Formula	Space group	Case	Theory	Average volume per atom [Å³/atom]	experiment
NaZnCdAlSe3S	#1	-	r2SCAN	25.0	-
Ag2GeTe3	Imm2	-	PBEsol	30.3	-
Y3AlO	Pm-3m	-	LDA	19.7	-
Mg2B	#166	-	OFR2	15.6	-
Li2AuSi	#216	-	BEEF-vdW	14.2	-
MoPd2	#63	-	PBEsol	14.6	-
Li2SnSTe2	P3m1	-	HSE06	23.6	-
WPtAg	#129	+2.4% biaxial strain in the (001) plane	PBEsol	16.0	-
PtAu5	#65	-1.2% biaxial strain in the (100) plane	EAM (force field)	17.6	-
CsCuSe	#11	-	PBEsol	35.2	-
IrCuAl2	#187	-	r2SCAN+rVV10	13.7	-
In5PSb4	I-4	-	SevenNet-0 (machine-learned potential)	34.4	-
Sc2InN3	P-3m1	-	PET-OMat-S (machine-learned potential)	12.0	-
titanium dichloride	#160	-	optB88-vdW	19.3	-
Zr4Al	I4/m	-	EAM (force field)	22.6	-
Ba5SSe4	#71	+2.4% uniaxial strain along [010]	PET-OMat-S (machine-learned potential)	37.2	-
CoNiCuAl3	P3m1	-0.8% biaxial strain in the (11-20) plane	PBEsol	11.8	-
lithium nitride	#221	+1% uniaxial strain along [001]	PBEsol	14.4	unstrained Li3N (P6/mmm): volume 11.36 Å³/atom (diffraction)
Hg2SnSiAs4	#82	+1% biaxial strain in the (001) plane	Hartree-Fock+SOC	27.3	-
Mg3RhAg2	#123	-	r2SCAN+SOC	16.9	-
ε-tantalum nitride	#189	-1.6% biaxial strain in the (0001) plane	TM	11.1	unstrained TaN (P-62m): volume 11.34 Å³/atom (diffraction)
CaZn2WAs4	#121	-	rev-vdW-DF2	26.0	-
Sc5SbP4	#71	-	PET-OMAD-S (machine-learned potential)	19.3	-
K2PdS2	#36	-	PET-OMAD-S (machine-learned potential)	24.3	-
In3Ga3Sb2As4	#8	-	r2SCAN	27.5	-
VNb3CN3	#156	-	HSE06	10.3	-
Li2HgSiS2Se2	#42	-	PBEsol	21.8	-
HgZn3TeSe3	Pm	-	Stillinger-Weber (force field)	25.4	-
Sr4SeS3	#221	-	r2SCAN	28.5	-
Zn4As2IBr	#82	-1.6% biaxial strain in the (100) plane	MACE-MPA-0 (machine-learned potential)	27.1	-
ZnSiN2	R3m	at 5 GPa	r2SCAN	10.2	-
Ti2AlN	P63/mmc	-	HSE06	12.9	-